Q: What does PET-MAD-S 1.6 (machine-learned potential) give for the aluminum molybdenum oxide Al₆MoO₁₂ in R3̄ (sheared by +2.25% between the [112̄0] and [11̄00] axes)?
A: The energy difference ΔE with respect to the unstrained lattice is 1.840 meV per atom and the τ is 2.905 GPa.

Task: estimate the LDA result for Ta3TiSi8 in C222.
Answer: density of states within about 0.4 eV of the Fermi energy 0.311 states/eV per atom

Q: What does PBEsol give for 3C-silver?
A: The density of states within about 0.2 eV of the Fermi energy is 0.262 states/eV per atom, the Fermi velocity averaged over the Fermi surface is 14.21 10⁵ m/s, the G_Hill is 35.15 GPa, the Young's modulus E in the Hill approximation is 95.97 GPa, the elastic stiffness constant C11 is 143.5 GPa and the elastic stiffness constant C12 is 106.1 GPa.
When Ag (Fm-3m) is measured, the shear modulus is 28.6 GPa, the Young's modulus is 83 GPa (bulk reference value), the C11 is 124 GPa (A1, single crystal, 298 K, adiabatic) and the C12 is 91.5 GPa (single crystal, 293 K, ultrasonic).

Q: What does LDA give for NbTi₃Si₂Ge₂ in Pmmm?
A: The mean atomic volume is 14.8 Å^3/atom.

Q: What does PBE give for MnFe2Co in P2/m (-1% biaxial strain in the (001) plane)?
A: The density of states within about 0.2 eV of the Fermi energy is 1.258 states/eV per atom, the spin polarization near E_F is 33.17 %, the largest on-site spin moment is 2.280 μB, the energy difference ΔE with respect to the unstrained lattice is 2.337 meV per atom and the average in-plane stress (tensile positive) is -3.328 GPa.

Q: What does PBE+D3(BJ) give for 1T-niobium ditelluride in P3̄m1 ((0001) plane strained biaxially by -1.5%)?
A: The ε_⊥ (normal to the (0001) plane) is 1.419 %.

Q: What does PBE give for C15 CaAl2 in Fd-3m (at 2 GPa)?
A: The density of states within about 0.2 eV of the Fermi energy is 0.444 states/eV per atom.

Q: What does LDA give for the indium gallium phosphide In₂GaP₃ in Imm2 (uniaxial strain ε = +1.5% along [100])?
A: The maximum first-shell P–neighbour separation r_max is 2.526 Å and the ⟨ε_⊥⟩ is -0.397 %.

Task: estimate the PBE+D3(BJ) result for AlB₇N₆P₂ in Cm.
Answer: enthalpy of formation -0.50 eV per atom

Task: estimate the r²SCAN result for Co2NCl in P3m1.
Answer: density of states within about 0.2 eV of the Fermi energy 0.639 states/eV per atom, Fermi velocity averaged over the Fermi surface 2.547 10⁵ m/s, spin polarization near E_F 5.22 % and largest on-site spin moment 1.917 μB

Q: What does Stillinger-Weber (force field) give for Cd2Zn2S3Se in P3m1 (+1.5% biaxial strain in the (0001) plane, other dimensions held)?
A: The lowest optical phonon frequency at Γ (imaginary shown as negative) is 28.77 cm^-1.

Task: estimate the PW91 result for the tin zinc selenide SnZnSe₂ in P6̄m2.
Answer: electron effective mass 0.57 mₑ

Q: What does PBEsol give for TaSF₂ in P4/mmm ((001) plane strained biaxially by +1%)?
A: The ε_⊥ (normal to the (001) plane) is -0.117 %.

Task: estimate the MACE-MPA-0+D3(BJ) (machine-learned potential) result for AlCl3 in C2/m (at 1 GPa).
Answer: mean atomic volume 21.8 Å^3/atom
Experimentally, AlCl3 (C2/m) at ambient pressure has a volume of 22.09 Å³/atom (diffraction).

Task: estimate the PET-MAD-S 1.6 (machine-learned potential) result for ZnPbSSe in R3m (remark: doubtful: the cell is unstable against strain in DFT).
Answer: elastic stiffness constant C11 64.12 GPa, elastic stiffness constant C12 31.21 GPa, elastic stiffness constant C13 25.54 GPa, elastic stiffness constant C33 66.74 GPa and elastic stiffness constant C44 -11.49 GPa

Task: estimate the PBEsol result for PdP2 in C2/c.
Answer: lowest optical phonon frequency at Γ (imaginary shown as negative) 117.9 cm^-1